Calculated properties

Crystal & Space group & Theory & Remark & Result & observed \\
\hline
LaHf2Ir2 & I4/mmm, no. 139 & r²SCAN & metallic, and in good metals electrons carry most of the heat & electronic thermal conductivity by Wiedemann Franz at 300 K 18 W/(m K); bulk over shear modulus 4.29; longitudinal sound speed 3.72 km/s; transverse sound speed 1.57 km/s; mean sound speed 1.77 km/s; Debye temperature 187 K; minimum lattice thermal conductivity 0.48 W/(m K) & - \\
Zr2MoB6 & P6/mmm, no. 191 & r²SCAN & metallic, and in good metals electrons carry most of the heat & electronic thermal conductivity by Wiedemann Franz at 300 K 34 W/(m K); bulk over shear modulus 1.24; longitudinal sound speed 9.10 km/s; transverse sound speed 5.67 km/s; mean sound speed 6.25 km/s; Debye temperature 871 K; minimum lattice thermal conductivity 2.5 W/(m K) & - \\
CaYPt2 & P4/mmm, no. 123 & r²SCAN & metallic, and in good metals electrons carry most of the heat & electronic thermal conductivity by Wiedemann Franz at 300 K 110 W/(m K); bulk over shear modulus 2.29; longitudinal sound speed 3.70 km/s; transverse sound speed 1.94 km/s; mean sound speed 2.17 km/s; Debye temperature 234 K; minimum lattice thermal conductivity 0.55 W/(m K) & - \\
La2SbO & P4/nmm & r²SCAN+rVV10 & metallic, and in good metals electrons carry most of the heat & electronic thermal conductivity by Wiedemann Franz at 300 K (r2SCAN) 16 W/(m K); bulk over shear modulus 2.11; longitudinal sound speed 4.35 km/s; transverse sound speed 2.34 km/s; mean sound speed 2.62 km/s; Debye temperature 264 K; minimum lattice thermal conductivity 0.58 W/(m K) & - \\
Ca3CuAl3Sn2 & P-62m & r²SCAN & metallic, and in good metals electrons carry most of the heat & electronic thermal conductivity by Wiedemann Franz at 300 K 21 W/(m K); bulk over shear modulus 1.35; longitudinal sound speed 5.26 km/s; transverse sound speed 3.21 km/s; mean sound speed 3.55 km/s; Debye temperature 373 K; minimum lattice thermal conductivity 0.81 W/(m K) & - \\
Zr2SnN & P63/mmc & r²SCAN & metallic, and in good metals electrons carry most of the heat & electronic thermal conductivity by Wiedemann Franz at 300 K 36 W/(m K); bulk over shear modulus 1.90; longitudinal sound speed 5.78 km/s; transverse sound speed 3.21 km/s; mean sound speed 3.58 km/s; Debye temperature 412 K; minimum lattice thermal conductivity 1.0 W/(m K) & - \\
ordered Zr3In0.5Ga0.5 & Pm-3, no. 200 & r²SCAN & metallic, and in good metals electrons carry most of the heat & electronic thermal conductivity by Wiedemann Franz at 300 K 12 W/(m K); bulk over shear modulus 1.89; longitudinal sound speed 4.99 km/s; transverse sound speed 2.78 km/s; mean sound speed 3.10 km/s; Debye temperature 331 K; minimum lattice thermal conductivity 0.76 W/(m K) & - \\
YRuPO & P4/nmm & r²SCAN & metallic, and in good metals electrons carry most of the heat & electronic thermal conductivity by Wiedemann Franz at 300 K 15 W/(m K); bulk over shear modulus 2.37; longitudinal sound speed 5.54 km/s; transverse sound speed 2.88 km/s; mean sound speed 3.22 km/s; Debye temperature 384 K; minimum lattice thermal conductivity 1.0 W/(m K) & - \\
Mo2GaC & R3m & r²SCAN & metallic, and in good metals electrons carry most of the heat & electronic thermal conductivity by Wiedemann Franz at 300 K 39 W/(m K); bulk over shear modulus 1.77; longitudinal sound speed 6.53 km/s; transverse sound speed 3.70 km/s; mean sound speed 4.12 km/s; Debye temperature 520 K; minimum lattice thermal conductivity 1.4 W/(m K) & - \\
BaSrRhGe & R3m, no. 160 & r²SCAN+rVV10 & metallic, and in good metals electrons carry most of the heat & electronic thermal conductivity by Wiedemann Franz at 300 K (r2SCAN) 10 W/(m K); bulk over shear modulus 3.44; longitudinal sound speed 2.68 km/s; transverse sound speed 1.23 km/s; mean sound speed 1.38 km/s; Debye temperature 126 K; minimum lattice thermal conductivity 0.27 W/(m K) & - \\
2H-Au & - & r²SCAN & metallic, and in good metals electrons carry most of the heat & electronic thermal conductivity by Wiedemann Franz at 300 K 210 W/(m K); bulk over shear modulus 6.51; longitudinal sound speed 3.14 km/s; transverse sound speed 1.12 km/s; mean sound speed 1.28 km/s; Debye temperature 146 K; minimum lattice thermal conductivity 0.44 W/(m K) & Au (Fm-3m): transverse speed of sound = 1.2 km/s (approximate), mean speed of sound = 1.362 km/s (Debye average of CRC Handbook measured speeds), Debye temperature = 175 K (resistivity, electrical conductivity); Au (phase not stated): longitudinal speed of sound = 3.24 km/s (plate (bulk) velocity) \\
TiVN & P4/nmm, no. 129 & r²SCAN & metallic, and in good metals electrons carry most of the heat & electronic thermal conductivity by Wiedemann Franz at 300 K 45 W/(m K); bulk over shear modulus 1.73; longitudinal sound speed 8.67 km/s; transverse sound speed 4.96 km/s; mean sound speed 5.51 km/s; Debye temperature 738 K; minimum lattice thermal conductivity 2.1 W/(m K) & - \\
Sc2MgCu & P4/mmm, no. 123 & r²SCAN & metallic, and in good metals electrons carry most of the heat & electronic thermal conductivity by Wiedemann Franz at 300 K (PBEsol) 18 W/(m K); bulk over shear modulus 1.78; longitudinal sound speed 5.54 km/s; transverse sound speed 3.14 km/s; mean sound speed 3.49 km/s; Debye temperature 381 K; minimum lattice thermal conductivity 0.88 W/(m K) & - \\
Cu6ZnAl & P-6m2 & r²SCAN & metallic, and in good metals electrons carry most of the heat & electronic thermal conductivity by Wiedemann Franz at 300 K 180 W/(m K); bulk over shear modulus 2.76; longitudinal sound speed 5.22 km/s; transverse sound speed 2.58 km/s; mean sound speed 2.90 km/s; Debye temperature 377 K; minimum lattice thermal conductivity 1.1 W/(m K) & - \\
V4GaGe & P4/mmm & r²SCAN & metallic, and in good metals electrons carry most of the heat & electronic thermal conductivity by Wiedemann Franz at 300 K 21 W/(m K); bulk over shear modulus 1.41; longitudinal sound speed 6.09 km/s; transverse sound speed 3.68 km/s; mean sound speed 4.06 km/s; Debye temperature 504 K; minimum lattice thermal conductivity 1.3 W/(m K) & - \\
Zr2Ge & I4/mcm & r²SCAN & metallic, and in good metals electrons carry most of the heat & electronic thermal conductivity by Wiedemann Franz at 300 K 34 W/(m K); bulk over shear modulus 1.42; longitudinal sound speed 5.91 km/s; transverse sound speed 3.56 km/s; mean sound speed 3.94 km/s; Debye temperature 432 K; minimum lattice thermal conductivity 0.98 W/(m K) & - \\
BaCuInSn2 & Imm2 & r²SCAN & metallic, and in good metals electrons carry most of the heat & electronic thermal conductivity by Wiedemann Franz at 300 K 27 W/(m K); bulk over shear modulus 1.89; longitudinal sound speed 3.58 km/s; transverse sound speed 1.99 km/s; mean sound speed 2.22 km/s; Debye temperature 221 K; minimum lattice thermal conductivity 0.47 W/(m K) & - \\
LaRu2SiP & I4mm, no. 107 & r²SCAN & metallic, and in good metals electrons carry most of the heat & electronic thermal conductivity by Wiedemann Franz at 300 K 28 W/(m K); bulk over shear modulus 1.42; longitudinal sound speed 5.68 km/s; transverse sound speed 3.43 km/s; mean sound speed 3.79 km/s; Debye temperature 435 K; minimum lattice thermal conductivity 1.0 W/(m K) & - \\
Zr2Ag & I4/mmm, no. 139 & r²SCAN & metallic, and in good metals electrons carry most of the heat & electronic thermal conductivity by Wiedemann Franz at 300 K 28 W/(m K); bulk over shear modulus 2.56; longitudinal sound speed 4.66 km/s; transverse sound speed 2.36 km/s; mean sound speed 2.64 km/s; Debye temperature 284 K; minimum lattice thermal conductivity 0.68 W/(m K) & - \\
SmPdZn & P-62m, no. 189 & r²SCAN & metallic, and in good metals electrons carry most of the heat & electronic thermal conductivity by Wiedemann Franz at 300 K 13 W/(m K); bulk over shear modulus 3.25; longitudinal sound speed 3.83 km/s; transverse sound speed 1.79 km/s; mean sound speed 2.01 km/s; Debye temperature 220 K; minimum lattice thermal conductivity 0.56 W/(m K) & - \\
CuAl7 & Fm-3m, no. 225 & r²SCAN & metallic, and in good metals electrons carry most of the heat & electronic thermal conductivity by Wiedemann Franz at 300 K 120 W/(m K); bulk over shear modulus 1.88; longitudinal sound speed 7.04 km/s; transverse sound speed 3.93 km/s; mean sound speed 4.37 km/s; Debye temperature 525 K; minimum lattice thermal conductivity 1.3 W/(m K) & - \\
BaMg2Ag4 & I4/mmm & r²SCAN & metallic, and in good metals electrons carry most of the heat & electronic thermal conductivity by Wiedemann Franz at 300 K 39 W/(m K); bulk over shear modulus 2.50; longitudinal sound speed 3.50 km/s; transverse sound speed 1.79 km/s; mean sound speed 2.00 km/s; Debye temperature 212 K; minimum lattice thermal conductivity 0.50 W/(m K) & - \\